First-principles data

Within MACE-MPA-0 (machine-learned potential), Hf$_{2}$OP$_{3}$Zr$_{2}$ [Cmmm, No. 65] is found to have a volume of 17 Å³ per atom.
Within r²SCAN, Ca$_{2}$Ga$_{4}$LaSi$_{4}$Y [C2/m, No. 12] is found to have a volume of 22 Å³ per atom.
Within MACE-MPA-0 (machine-learned potential), CoGeW [Pnma, No. 62] is found to have a volume of 13 Å³ per atom.
Within r²SCAN, NaZn2InS4 [Cm] is found to have a volume of 23 Å³ per atom.
NiAs-type magnesium telluride [P6$_{3}$/mmc, No. 194] was studied in r²SCAN, where its volume equals 26 Å³ per atom. Experiment gives MgTe (P63mc) a volume of 33.00 Å³/atom (diffraction).
BaCu$_{2}$Si [Pmmn, No. 59] was studied in GGA-PBEsol, where its volume equals 20 Å³ per atom.
K2PdF3Br [Amm2] was studied in HSE, where its volume equals 21 Å³ per atom.
Al$_{4}$As$_{4}$GaInN$_{2}$ [Cm, No. 8] was studied in GGA-PBEsol, where its volume equals 19 Å³ per atom.
Within r²SCAN, HfMoN$_{6}$Zr$_{4}$ [Pm, No. 6] is found to have a volume of 12 Å³ per atom.
Within GGA-PBEsol, Cu2Ag7 [P-31m] is found to have a volume of 16 Å³ per atom.
Ta3CuPd [Fmm2] was studied in GGA-PBEsol (remark: doubtful: it relaxed to a cell whose proportions differ from the given one's by over 8%), where its volume equals 16 Å³ per atom.
HfIn$_{5}$Lu$_{2}$ [Cmmm, No. 65] was studied in HSE, where its volume equals 24 Å³ per atom.
Hg$_{2}$Mg$_{2}$STe$_{3}$ [Pm, No. 6] was studied in GGA-PBEsol, where its volume equals 31 Å³ per atom.
Within GGA-PBEsol, AlTa$_{8}$ [C2/m, No. 12] is found to have a volume of 18 Å³ per atom.
Co$_{4}$NiPd$_{2}$Pt$_{3}$ [P4/mmm, No. 123] was studied in MACE-MPA-0 (machine-learned potential), where its volume equals 13 Å³ per atom.
Within r²SCAN, FeNiO$_{6}$Ti$_{2}$ [R3, No. 146] is found to have a volume of 10 Å³ per atom.
Within optB88-vdW, Al2GeSe [Pmmm] is found to have a volume of 20 Å³ per atom.
Within GGA-PBEsol, Ag$_{2}$Al$_{4}$Cu$_{3}$ [Imm2, No. 44] is found to have a volume of 14 Å³ per atom.
CaZnSiGeN4 [I-4] was studied in WC, where its volume equals 12 Å³ per atom.
Ag$_{3}$NaS$_{2}$Se$_{2}$Zr [Cmm2, No. 35] was studied in r²SCAN, where its volume equals 27 Å³ per atom.
NbRh$_{3}$ [Pm$\bar{3}$m, No. 221] was studied in GGA-PBEsol, where its volume equals 14 Å³ per atom. Experimentally, it has a volume of 14.34 Å³/atom (diffraction).
Within MACE-MPA-0 (machine-learned potential), CoCu$_{3}$Se$_{4}$ [P$\bar{4}$3m, No. 215] is found to have a volume of 22 Å³ per atom.
Within PET-MAD-S 1.6 (machine-learned potential), CFFrO$_{3}$Pb [P$\bar{6}$m2, No. 187] is found to have a volume of 19 Å³ per atom.
BaCdPd$_{2}$ [Pmmn, No. 59] was studied in GGA-PBEsol, where its volume equals 25 Å³ per atom.
CaCu2O3 [Pmmn] was studied in GGA-PBEsol, where its volume equals 12 Å³ per atom.
Within GGA-PBEsol, KS (dipotassium disulfide) [P$\bar{6}$2m, No. 189] is found to have a volume of 30 Å³ per atom.
KICl$_{2}$ (potassium dichloroiodate) [C2/c, No. 15] was studied in SevenNet-l3i5 (machine-learned potential), where its volume equals 40 Å³ per atom. Experimentally, KICl2 (P21/c) has a volume of 33.47 Å³/atom (diffraction).
Within PET-OMat-S (machine-learned potential), CoIr$_{3}$ [Pm$\bar{3}$m, No. 221] is found to have a volume of 14 Å³ per atom.
GeNi$_{2}$SiTi$_{2}$ [Pmc2$_{1}$, No. 26] was studied in SevenNet-l3i5 (machine-learned potential), where its volume equals 14 Å³ per atom.
F$_{5}$InTi [Imm2, No. 44] was studied in GGA-PBEsol, where its volume equals 19 Å³ per atom.
Within HSE, CaCd$_{3}$O$_{2}$S$_{2}$ [Pmm2, No. 25] is found to have a volume of 18 Å³ per atom.
Within MACE-MPA-0 (machine-learned potential), CdCu$_{6}$Mg$_{3}$Si$_{2}$ [P3m1, No. 156] is found to have a volume of 15 Å³ per atom.